{"compound": "TiSn₂S₆", "space_group": "P3̄m1, trigonal", "method": "HSE06", "computed direct band gap [eV]": 1.406}
{"compound": "MgZnO₂", "space_group": "Pmn2₁, orthorhombic", "method": "GW (G0W0 from PBE)", "computed direct band gap [eV]": 3.440, "measured": "MgZnO2 (alloy, P63mc): band gap 4.5 eV (film)"}
{"compound": "m-zirconium oxide", "system": "+2.25% biaxial strain in the (001) plane, other dimensions held", "method": "HSE06@PBE", "computed direct band gap [eV]": 5.606, "measured": "unstrained ZrO2 (monoclinic, P21/c): smallest direct gap 5.3 eV (electron energy loss spectroscopy)"}
{"compound": "Al₄Te₂SeS", "space_group": "P3m1, trigonal", "system": "at 0.5 GPa", "method": "LDA", "computed direct band gap [eV]": 1.066}
{"compound": "CsLaNF", "space_group": "R3m", "system": "-1.5% uniaxial strain along [11-20]", "method": "SCAN", "computed direct band gap [eV]": 1.674}
{"compound": "Zr₃Hf₃N₈", "space_group": "R3̄m, rhombohedral", "method": "LDA (VWN)", "computed direct band gap [eV]": 0.732}
{"compound": "CdHgZn₂S₄", "space_group": "P3m1, trigonal", "system": "-2% biaxial strain in the (0001) plane", "method": "r²SCAN", "computed direct band gap [eV]": 0.886}
{"compound": "Mo2Se3Te", "space_group": "Pmm2", "method": "HSE06@PBE", "computed direct band gap [eV]": 1.353, "measured": "Mo2Se3Te (alloy, P63/mmc): optical gap 1.42 eV (1 layer, photoluminescence peak)"}
{"compound": "Ba₃Ti₂PbO₉", "space_group": "Amm2, orthorhombic", "method": "mBJ", "computed direct band gap [eV]": 2.346}
{"compound": "HfZr₂TiO₈", "space_group": "Pm, monoclinic", "system": "+3.6% shear strain between [010] and [100]", "method": "r²SCAN", "computed direct band gap [eV]": 2.763}
{"compound": "Sr4ZrTi3O12", "space_group": "Pmmm", "method": "r2SCAN0", "computed direct band gap [eV]": 4.662}
{"compound": "TiO2", "space_group": "P3221", "method": "MS2", "computed direct band gap [eV]": 3.992, "measured": "TiO2 (anatase, I41/amd): smallest direct gap 3.98 eV (experiment quoted from earlier work)"}
{"compound": "zinc silicon nitride", "space_group": "R3m, rhombohedral", "method": "GW (G0W0 from PBEsol)", "computed direct band gap [eV]": 2.014}
{"compound": "beta-trisilicon tetranitride", "method": "PBE+D3", "computed direct band gap [eV]": 4.490, "measured": "Si3N4 (γ, spinel, Fd-3m): band gap 5.05 eV (direct)"}
{"compound": "trigermanium tetranitride", "space_group": "I4̄3d, cubic", "method": "PBE+D2", "computed direct band gap [eV]": 1.810}
{"compound": "Hf₂SnGeO₈", "space_group": "Cm, monoclinic", "method": "LDA", "computed direct band gap [eV]": 2.743}
{"compound": "Ga₂Al₃As₅", "space_group": "I4̄m2, tetragonal", "system": "-1.6% biaxial strain in the (001) plane", "method": "r2SCAN+D3(BJ)", "computed direct band gap [eV]": 1.737}
{"compound": "zinc tungsten oxide", "space_group": "I4₁/a, tetragonal", "method": "HSE06@PBE", "computed direct band gap [eV]": 3.948}
{"compound": "MgHgS₂", "space_group": "P4̄m2, tetragonal", "method": "HSE06", "computed direct band gap [eV]": 2.032}
{"compound": "half-Heusler YNiBi", "system": "+3% biaxial strain in the (001) plane", "method": "GGA-PBE", "remark": "doubtful: the gap is so narrow that the bands may be crossed or inverted", "computed direct band gap [eV]": 0.032}
{"compound": "PbSrHf₂O₆", "space_group": "P4mm, tetragonal", "method": "HSE06@PBE", "computed direct band gap [eV]": 4.875}
{"compound": "HfSiO4", "space_group": "Cmmm", "method": "r²SCAN", "computed direct band gap [eV]": 2.447}
{"compound": "SnSi₄C₅", "space_group": "I4̄m2, tetragonal", "system": "+0.75% biaxial strain in the (001) plane", "method": "PBE0", "computed direct band gap [eV]": 2.817}
{"compound": "SnSiO₄", "space_group": "P6₃, hexagonal", "method": "HSE06@PBE", "computed direct band gap [eV]": 4.827}